Calculations on InScAl₂N₄ (space group No. 82) with DFT (PBEsol) yield a bulk modulus of 169 GPa.
Calculations on Al₂PAs (space group No. 166) with GFN1-xTB (tight binding) yield a bulk modulus of 88 GPa.
Calculations on Mg₄Ag₃AuSb₄ (space group No. 215) with PET-OMAD-S (machine-learned potential) yield a bulk modulus of 64 GPa.
With DFT (PBEsol), we obtain for SiGe (space group No. 187) a bulk modulus of 82 GPa.
Calculations on CuAu-ordered GaAlAs₂ (space group No. 115) with DFT (PBEsol) yield a bulk modulus of 71 GPa.
Calculations on TaW₂ (space group No. 139) with DFT (PBEsol) yield a bulk modulus of 285 GPa.
Calculations on Zr₂TaC₂N (space group No. 164) with DFT (PBEsol) yield a bulk modulus of 281 GPa.
Calculations on antifluorite Rb2O (space group Fm-3m) with DFT (PBE) yield a bulk modulus of 23 GPa.
With DFT (PBEsol), we obtain for AgBiS₂ (space group No. 166) a bulk modulus of 76 GPa.
Calculations on KLuS₂ (space group No. 166) with DFT (PBEsol) yield a bulk modulus of 49 GPa.
As measured, W (Im-3m) has a bulk modulus of 311 GPa (293 K). With DFT (PBEsol), we obtain for W a bulk modulus of 327 GPa.
With PET-OMAD-S (machine-learned potential), we obtain for CaPb2Bi2 (space group P-3m1) a bulk modulus of 34 GPa.
With DFT (PBEsol), we obtain for LaI₃ (space group No. 176) a bulk modulus of 25 GPa.
In the lab, NaF (Fm-3m) at ambient pressure shows a bulk modulus of 48.5 GPa. With DFT (PBEsol), we obtain for B1 NaF (at p = 3 GPa) a bulk modulus of 63 GPa.
Calculations on NaTlO₂ (space group No. 166) with DFT (PBEsol) yield a bulk modulus of 84 GPa.
In experiments on BaTe (Fm-3m), the bulk modulus is 35.8 GPa. With DFT (PBEsol), we obtain for NaCl-type BaTe a bulk modulus of 32 GPa.